GeZr (Pm$\bar{3}$m, no. 221) / DFT (r2SCAN) / cell volume per atom: 19.1 A^3/atom
Mg$_4$S$_5$Zn (R3m, no. 160) / r²SCAN+rVV10 / formation energy from the elements: -1.50 eV/atom
β-GeSe2 (P21/c) / r²SCAN, of the electrons alone, at long wavelengths / n$_{max}$ − n$_{min}$: 0.363 / real part of the refractive index: 2.391 [expt.: GeSe2 (phase not stated): refractive index 3.32 (at 589 nm, greatest principal value)]
AsDyTe (1 0 2) (Pnma, no. 62) / r²SCAN+rVV10 (remark: may be polar) / surface energy γ: 0.92 J m-2
SrTe$_2$ (I4/mcm, no. 140) / hybrid DFT (HSE06) / calculated E$_{gap}$: 0.89 eV
zinc-blende HgSe / DFT (PBEsol) / calculated E$_{gap}$: 0.00 eV [expt.: band gap 0.0 eV (zero-gap material)]
WAlSi (P3212) / the bands' velocities (r²SCAN, with PBEsol's spin-orbit correction) / bare plasma frequency from the r2SCAN functional, after any correction for spin-orbit effects: 3.07 eV
N$_5$Sc$_4$Ti (I4/m, no. 87), double counting: following, bands: r2scan, kelvin: 600, wavelength: 5000 / r²SCAN+DMFT at 600 K with no U on the anions / paramagnetic gap from the DMFT optics calculation: 0.0 eV / DMFT-calculated reflectivity R at λ = 5000 nm: 94 % / α(5000 nm) from DMFT: 40.7 per μm / DMFT optical conductivity integrated up to 0.5 eV, normalized to the band-structure value: 102 % / DMFT solar absorptance of a flat surface: 60.3 % / light transmittance τ$_v$ (metal film, thickness 10 nm, DMFT): 74 %
NaO$_6$Pb$_3$ (0001) (R3, no. 146) / r²SCAN+rVV10 / surface energy γ: 0.39 J m-2
BiIn$_2$S$_6$Sc (P2$_1$/m, no. 11), spin polarization neglected / r²SCAN+rVV10 / D$_{calc}$: 5.16 g/cm^3 / cohesive energy: 4.06 eV/atom
IrTe2 (P-3m1) / optB86b-vdW / cell volume per atom: 24.5 A^3/atom [expt.: IrTe2 (C2): volume 23.77 Å³/atom (100 K, diffraction)]
N$_8$RaSi$_6$ (Imm2, no. 44) / DFT (r2SCAN) / formation energy from the elements: -1.30 eV/atom
GeO$_3$Zn ilmenite / hybrid DFT (HSE06) / BTE-calculated a-axis lattice thermal conductivity κ$_L$ at room temperature at the HSE06 level: 10.08 W m-1 K-1 / κ$_{lat}$ along the b axis at room temperature from the phonon Boltzmann equation in HSE06: 10.08 W m-1 K-1 / κ$_L$ along c at room temperature (HSE06, phonon BTE): 6.13 W m-1 K-1 / HSE06 BTE mean free path Λ$_{50}$ at 50% thermal conductivity accumulation at room temperature: 38.9 nm / isotopically pure mean κ$_L$ at room temperature (HSE06, BTE): 8.91 W m-1 K-1 / four-phonon scattering fraction for heat-carrying phonons at room temperature (BTE, HSE06): 11.5 %
AlC$_3$Zr$_4$ (P6$_3$/mmc, no. 194) / DFT (r2SCAN) / shear elastic modulus: 125 GPa / Young's modulus (Y): 298 GPa
monoclinic BiO$_3$Sc / hybrid DFT (HSE06) / calculated minimum vertical gap between the valence and conduction bands: 3.96 eV
Au$_6$Ca$_2$Si$_3$ (10$\bar{1}$1) (P$\bar{6}$2m, no. 189) / DFT (r2SCAN) / work function φ: 3.98 eV